{"compound": "Zr2Ag", "space_group": "I4/mmm", "system": "at 6 GPa", "method": "DFT (PBEsol)", "DOS near EF (about ±0.2 eV) [states/eV per atom]": 0.705, "Fermi velocity averaged over the Fermi surface [10⁵ m/s]": 4.062, "polarization-averaged intraband plasma energy [eV]": 4.584, "unscreened plasma energy in the basal plane [eV]": 4.421, "c-axis unscreened plasma energy [eV]": 4.893, "ρ × λ (directional average) [10⁻¹⁶ Ω m²]": 11.93}
{"compound": "RhCu", "space_group": "Pm-3m", "system": "at 12 GPa", "method": "DFT-LDA", "DOS near EF (about ±0.2 eV) [states/eV per atom]": 1.833, "Fermi velocity averaged over the Fermi surface [10⁵ m/s]": 2.892, "enthalpy difference with respect to the Cmmm structure [meV atom⁻¹]": -2.610}
{"compound": "tetragonal ZrO2", "system": "+2% strain along the [100] axis, no transverse cell relaxation", "experimental value": "ZrO2 (tetragonal, P42/nmc): refractive index = 2.05 (film, visible region, approximate); unstrained ZrO2 (tetragonal, P42/nmc): electronic permittivity = 4.9 (average over directions)", "method": "DFT (PBEsol)", "lowest zone-center optical phonon frequency (negative if imaginary) [1/cm]": 49.68, "mean clamped-ion dielectric constant": 5.599, "directionally averaged long-wavelength refractive index": 2.366}
{"compound": "TiSc3N4", "space_group": "Pm-3m", "method": "DFT (PBE)", "crystallographic density Dx [g/cm³]": 4.520, "mean nearest-neighbor separation [Å]": 2.222, "lattice constant a [Å]": 4.443, "avg. NN distance at the Ti site (6 neighbors) [Å]": 2.222}
{"compound": "Co6HfGe3Si3", "space_group": "P-6m2", "method": "MS2", "DOS near EF (about ±0.4 eV) [states/eV per atom]": 0.462}
{"compound": "Cs6Se2ICl", "space_group": "P-6m2", "method": "DFT (PBE)", "E_form [eV atom⁻¹]": -1.2}
{"compound": "Mo2VLu", "space_group": "P2/m", "method": "WC", "DOS near EF (about ±0.2 eV) [states/eV per atom]": 1.014, "Fermi velocity averaged over the Fermi surface [10⁵ m/s]": 3.652}
{"compound": "Ga2InAs3", "space_group": "P3m1", "method": "DFT (PBEsol)", "remark": "without LO-TO splitting", "highest Γ-point phonon frequency [1/cm]": 254}
{"compound": "PbGe", "space_group": "F-43m", "method": "MACE-MPA-0 (machine-learned potential)", "longitudinal wave speed cL in a polycrystal [km s⁻¹]": 2.475, "polycrystalline shear wave velocity [km s⁻¹]": 1.227, "Debye characteristic temperature from elastic data [K]": 128.9}
{"compound": "SnSiO4", "space_group": "Cmmm", "system": "+3.6% shear strain between [100] and [001]", "method": "DFT (PBE)", "lowest zone-center optical phonon frequency (negative if imaginary) [1/cm]": 140.8}
{"compound": "MoWSeTe3", "space_group": "Pm", "method": "LAK", "calculated band gap [eV]": 0.0}
{"compound": "Fe2CoO4", "space_group": "Fd-3m", "system": "-1% (001) biaxial strain", "experimental value": "unstrained Fe2CoO4 (spinel, Fd-3m): saturation moment per atom = 0.529 μB", "method": "DFT (PBEsol)", "net magnetic moment μ [μB/atom]": 0.7}
{"compound": "Zr2Se3Te", "space_group": "Cm", "method": "PBE+D3(BJ)", "DOS near EF (about ±0.2 eV) [states/eV per atom]": 0.149}
{"compound": "CuH4CoO4", "space_group": "P-1", "system": "under uniaxial strain of +1.6% in the [100] direction", "method": "r2SCAN+rVV10", "maximum atom-resolved spin moment [Bohr magnetons]": 2.601}
{"compound": "Al3Mn", "space_group": "Pm-3m", "method": "r2SCAN meta-GGA", "remark": "doubtful; without LO-TO splitting", "highest Γ-point phonon frequency [1/cm]": 357}
{"compound": "Pd7Gd3P4", "space_group": "C2/m", "experimental value": "volume = 16.67 Å³/atom (293 K, diffraction)", "method": "PBE+U", "cell volume per atom [A^3/atom]": 17}